Calculated properties

| compound | space group | system | functional | remark | result | experiment |
|---|---|---|---|---|---|---|
| Al2Cd2Se5 | P-3m1, #164 | - | PBEsol+D3(BJ) | - | frequency of the lowest Γ-point optical mode (negative values denote imaginary frequencies) 31.30 cm-1 | - |
| AuGeTe4 | C2/m, #12 | - | r²SCAN | - | volume 27 Å^3/atom | - |
| Al4PdSi | R-3m, #166 | - | r²SCAN | - | basal-plane resistivity due to electron-phonon scattering at 300 K 11.76 uOhm cm; 300 K lattice-scattering resistivity along c 30.17 uOhm cm; electron-phonon coupling constant λ 0.493; electron mean free path at 300 K 9.484 nm | - |
| Rh3Y2Si | R-3m, #166 | - | PET-OMat-S (machine-learned potential) | - | incompressibility 137 GPa | - |
| NiAs-type BaO | P63/mmc | -1% biaxial strain in the (11-20) plane | MACE-MPA-0 (machine-learned potential) | without LO-TO splitting | highest Γ-point phonon frequency 376 cm-1 | unstrained BaO (Fm-3m): highest zone-centre phonon = 146 cm⁻¹ (infrared TO mode) |
| Al4GaPAs4 | Imm2, #44 | - | rMS-RPBEl | doubtful | average electron effective mass 0.34 m_e | - |
| HgSiN2 | I-42d | - | r²SCAN | - | elastic stiffness constant C33 247.8 GPa; elastic stiffness constant C44 120.8 GPa; ν (Hill average) 0.301; polycrystalline longitudinal elastic wave velocity v_l 5.903 km/s; polycrystalline transverse sound velocity 3.149 km/s; θ_D from elastic constants 454.7 K | - |
| NaSnH | Ama2 | - | r²SCAN | - | E_f -0.1 eV atom⁻¹ | - |